Simulation summary

Task: estimate the r²SCAN+rVV10 result for a (01-12) slab of trigonal germanium ditelluride (space group #164).
Answer: vacuum work function 5.17 eV

Q: What does r²SCAN give for a (041) slab of orthorhombic Al4Rh2Sc5 (space group #55)?
A: The vacuum work function is 3.71 eV.

Task: estimate the r²SCAN result for monoclinic Li5O5Sb (space group #12).
Answer: volumetric mass density 3.68 g/cm^3, energy relative to competing phases -17 meV/atom and cohesive energy of the solid 4.26 eV per atom

Q: What does r²SCAN give for SrTi7Co16Ge8 (space group Fm-3m)?
A: The maximum atomic magnetic moment μ_max is 1.17 μB, the volume magnetization μ_0M is 0.40 T, the absolute DOS spin polarization at E_F is 100 % and the energy advantage of parallel spin alignment over the best alternative arrangement is 23 meV per magnetic atom.

Q: What does r²SCAN give for orthorhombic CdInZr2 (space group #65)?
A: The shear modulus of elasticity is 46 GPa and the Young's modulus (Y) is 120 GPa.

Task: estimate the r²SCAN+rVV10 result for tetragonal LiSn3 (space group #139).
Answer: E_form -0.07 eV per atom

Task: estimate the G0W0 with spin-orbit coupling result for K8Pb3HgCl16 (space group C2/m).
Answer: calculated VBM–CBM gap 5.18 eV

Task: estimate the r²SCAN+rVV10 result for rhombohedral Mg4Ni5Sb4 (space group #160).
Answer: mean atomic volume 16.9 Å³ per atom

Task: estimate the r²SCAN+rVV10 result for trigonal La3SSb2 (space group #164).
Answer: compression modulus 65 GPa

Q: What does the study of doping limits (r²SCAN, against HSE06's band edges) give for monoclinic O3Rb3Tl (space group #14)?
A: The CBM energy minus n-type Fermi-level pinning energy is -0.14 eV.

Q: What does r²SCAN give for a (101) slab of orthorhombic PScTi (space group #62)?
A: The surface formation energy is 1.57 J/m2.

Task: estimate the RPBE result for the (11-20) surface of Ti2Rh3Cu (space group P-3m1).
Answer: DFT-RPBE CO adsorption energy -1.659 eV

Task: estimate the r²SCAN result for a (10-11) slab of rhombohedral F6MgPb (space group #148) (remark: perhaps lowered by a distortion).
Answer: surface formation energy 0.69 J/m2

Q: What does r²SCAN give for a (100) slab of orthorhombic AlCoSc (space group #38)?
A: The surface formation energy is 1.66 J/m2.

Task: estimate the r²SCAN result for an O_i center in orthorhombic BaPtSi2 (space group #59).
Answer: binding energy for single-O insertion 4.35 eV, effective volume of one added oxygen atom 9.2 Å3 and net cell magnetic moment change ΔM for one added O atom 0.00 μB

Q: What does r²SCAN give for the (10-1) surface of Mg16Hf7TcO32 (space group C2/m)?
A: The surface formation energy is 1.04 J/m2.

Task: estimate the an estimate of Ce³⁺'s light (PBEsol ΔSCF and a learned potential's force constants, scaled to measurement) result for Ca4ZnO5 (space group I4).
Answer: predicted energy of the 5d–4f luminescence of Ce³⁺ 2.25 eV

Q: What does DD-RSH-CAM with spin-orbit coupling give for Bi3SbO7 (space group P-1)?
A: The calculated VBM–CBM gap is 3.94 eV.
Experimentally, it has a band gap of 2.71 eV (powder, UV-vis diffuse reflectance).

Q: What does derived from HSE06, and from the study of doping limits (r²SCAN, against HSE06's band edges) give for tetragonal La2Se4Sr (space group #122)?
A: The Fermi energy range ΔE_F between the two doping limits is 1.41 eV.

Task: estimate the the study of a defect (r²SCAN, against HSE06's band edges) result for a Cu_Al center in orthorhombic AlNO2Zn2 (space group #36).
Answer: mid-gap defect formation energy in the most favourable chemical-potential limit 3.64 eV

Q: What does r²SCAN+rVV10 give for bcc molybdenum?
A: The magnetic moment per atom is 0.00 μB/atom.

Task: estimate the HSE06 result for MgSe4Y2 spinel.
Answer: calculated VBM–CBM gap 2.18 eV

Task: estimate the r²SCAN result for monoclinic N6Ti5Zn (space group #12).
Answer: magnetic moment per atom 0.00 μB/atom

Task: estimate the r²SCAN+rVV10 result for a (02-21) slab of trigonal AgNiSn2 (space group #164) (non-spin-polarized).
Answer: surface formation energy 1.25 J/m2